Calculated properties

monoclinic ordered NbAs0.375P0.625 (Cm, No. 8) ((001)-plane biaxial strain: +3%, cell clamped out of plane) was studied in PBEsol, where its calculated bandgap energy equals 0.00 eV.

trigonal ReSTe (P-3m1, No. 164) was studied in PBE+D3(BJ), where its mean atomic volume equals 20.0 Å3/atom. Experiment gives ReSTe (F-43m) a volume of 21.19 Å³/atom (diffraction).

Within HSEsol, α-cristobalite SiO2 (P43212) is found to have a calculated bandgap energy of 7.31 eV. Measurements on SiO2 (amorphous, fused silica) find a band gap of 9.0 eV (298 K).

Within PET-OMAD-S (machine-learned potential), rhombohedral ordered KTa0.5Nb0.5O3 (R3m, No. 160) (at a pressure of 6 GPa) is found to have a mean atomic volume of 12.3 Å3/atom.

orthorhombic MnRuPtNi5 (Immm, No. 71) was studied in PET-OMat-S (machine-learned potential), where its ΔEf equals -0.03 eV per atom.

cubic sodium bromide (Fm-3m, No. 225) (lattice parameters set to NaCl values) was studied in GW (G0W0@PBE), where its calculated Eg^dir equals 7.179 eV. Experimentally, unstrained NaBr (NaCl structure, Fm-3m) has a band gap of 7.5 eV (approximate value).

orthorhombic CuInSSe (Pmm2, No. 25) was studied in r2SCAN, where its calculated Eg^dir equals 0.232 eV. Experimentally, CuInSSe (alloy, I-42d) has a band gap of 1.2 eV.

Within PBE, orthorhombic ordered Al0.75Ga0.25Sb0.5As0.5 (Fmm2, No. 42) (ε_biax = -0.8% in the (001) plane) is found to have a unit-cell parameter a of 8.384 angstrom, a b lattice parameter of 8.399 angstrom, a c-axis lattice parameter of 12.07 angstrom, a theoretical density of 4.252 g cm⁻³, an average nearest-neighbor distance of 2.550 angstrom and a shortest As–X distance (X in the first shell) of 2.515 angstrom.

A sheet of Sn6MgZnO8 (+2% biaxial strain in its plane) was studied in r2SCAN, where its effective mass of electrons equals 0.62 m_e.

L10 AgAu (P4/mmm) was studied in optB88-vdW, where its mean atomic volume equals 17.7 Å3/atom.

rock salt titanium carbide (Fm-3m, No. 225) (at a pressure of 3 GPa) was studied in PBE, where its mean atomic volume equals 10.1 Å3/atom. Experiment gives TiC (Fm-3m) at ambient pressure a volume of 10.13 Å³/atom (diffraction).

Within PET-OMat-S (machine-learned potential), hexagonal CuBe4As3 (P-6m2, No. 187) is found to have a ΔEf of 0.37 eV per atom.

orthorhombic ordered Ge0.5Si0.5O2 (Cmmm, No. 65) (ε_biax = +1.6% in the (001) plane) was studied in GLLB-SC, where its calculated Eg^dir equals 5.157 eV.

Within LDA, tetragonal Nb2Se5 (I4/mmm, No. 139) is found to have a ΔEf of -0.20 eV per atom.

hexagonal MoReS4 (P-6m2, No. 187) was studied in PBE+D3(BJ), where its density of states within about 0.2 eV of the Fermi energy equals 0.567 states/eV per atom.

Within r2SCAN, tetragonal LaPbAlTiO6 (P4_2/mmc, No. 131) (ε_biax = -1% in the (001) plane) is found to have a mean atomic volume of 11.4 Å3/atom.

orthorhombic cesium copper tribromide (C222_1, No. 20) ((010)-plane biaxial strain: -1.5%, cell clamped out of plane) was studied in PBE, where its calculated bandgap energy equals 0.22 eV. Experimentally, unstrained CsCuBr3 (orthorhombic, face-sharing octahedral dimers, C2221) has a band gap of 1.8 eV (powder, 300 K, diffuse reflectance UV-Vis).

Within SevenNet-l3i5 (machine-learned potential), CrGe2S3 (Immm) (-1.2% uniaxial strain along [001]) (remark: doubtful: it relaxed to a cell whose proportions differ from the given one's by over 8%) is found to have a strain-induced change in total energy of 0.221 meV atom⁻¹ and a uniaxial stress (+ tensile, − compressive) of -0.320 GPa.

Fe5Co4Pd (P4/mmm) was studied in PBE (remark: doubtful: the k-mesh, or the interpolation on it, may be too coarse), where its density of states within about 0.2 eV of the Fermi energy equals 0.722 states/eV per atom and its spin polarisation in the vicinity of the Fermi level equals -58.16 %.

Within PBE+D3, cubic Ca2As (Fm-3m, No. 225) is found to have a mean atomic volume of 27.9 Å3/atom.

anatase TiO2 (I41/amd) (at 3 GPa) was studied in GW (G0W0@PBE), where its calculated bandgap energy equals 3.57 eV. As measured, TiO2 (anatase, I41/amd) at ambient pressure has a band gap of 3.2 eV.

Within r2SCAN, a sheet of HfTiSiGeTe8 (remark: doubtful: it includes the strain energy of another functional's geometry) is found to have a ΔEf of -0.44 eV per atom.

Within PBE, orthorhombic NbTiV2Si4 (Pmmm, No. 47) (ε_biax = -1% in the (010) plane) is found to have a density of states within about 0.2 eV of the Fermi energy of 0.625 states/eV per atom.

hexagonal Ag2Cu3Al3 (P-6m2, No. 187) was studied in SevenNet-l3i5 (machine-learned potential) (remark: without LO-TO splitting), where its maximum zone-center phonon frequency (no LO-TO splitting) equals 378 cm⁻¹.